Calculated properties

| Crystal | Symmetry | Case | experiment | Functional | Computed E$_{gap}$ [eV] |
|---|---|---|---|---|---|
| beta-Ge$_3$N$_4$ | - | - | - | revPBE | 1.70 |
| karrooite (MgTi$_2$O$_5$) | Cmcm | on the r2SCAN structure | band gap = 3.4 eV (pseudobrookite) | PBE0 | 5.24 |
| LiClO$_4$ | Pnma | - | - | r2SCAN0 | 9.93 |
| kesterite-type Cu$_2$ZnGeSe$_4$ | - | - | band gap = 1.38 eV (powder, diffuse reflectance) | HSEsol | 1.17 |
| HgCdSBr | Cmmm | on the r2SCAN+rVV10 structure | HgCdSBr (orthorhombic): band gap = 2.41 eV | DFT-HSE06 | 0.00 |
| monoclinic WO$_2$ | - | - | - | PBE0 | 0.55 |
| Sr(N$_3$)$_2$ | Fddd | - | - | DFT (LDA) | 3.58 |
| CsTa3O6(SeO3)2 | P-3m1 | - | - | vdW-DF2 | 2.52 |